Calculated properties

| crystal | space group | method | volume [Å³ per atom] | measured |
|---|---|---|---|---|
| monoclinic KTlS | P2_1/m, No. 11 | r²SCAN | 32 | - |
| orthorhombic ScOCl | Pmmn, No. 59 | r2SCAN+D3(BJ) | 18 | - |
| monoclinic HfNb3C2N2 | Cm, No. 8 | GGA-PBEsol | 11 | - |
| hexagonal YPd2Si | P6_3/mmc, No. 194 | GGA-PBEsol | 18 | - |
| Ba2CuO4 | I4/mmm | GGA-PBEsol | 14 | - |
| hexagonal TlBr | P6_3/mmc, No. 194 | HSE | 38 | TlBr (Pm-3m): volume 31.52 Å³/atom (diffraction) |
| hexagonal Zr3PtPd2Zn3 | P-62m, No. 189 | PET-OMat-S (machine-learned potential) | 18 | - |
| tetragonal Sr2PtAuAl12 | I4/mmm, No. 139 | r²SCAN | 20 | - |
| PdF4 | I41md | HSEsol | 12 | PdF4 (Fdd2): volume 12.57 Å³/atom (diffraction) |
| hexagonal Y3RhGa3Sn2 | P-62m, No. 189 | GGA-PBEsol | 21 | - |
| YAgS2 | C2/m | GGA-PBEsol | 22 | - |
| rhombohedral ordered K2.5Li0.5As | R-3m, No. 166 | HSE | 33 | - |
| trigonal AlSiO3 | P-31m, No. 162 | MACE-MPA-0 (machine-learned potential) | 12 | - |
| tetragonal RhAgAuZn3 | I4/mmm, No. 139 | PET-OMAD-S (machine-learned potential) | 14 | - |
| orthorhombic NbCuSn | Pnma, No. 62 | GGA-PBEsol | 17 | - |
| orthorhombic Y3Ag2PdSi2Ge | Amm2, No. 38 | r²SCAN | 20 | - |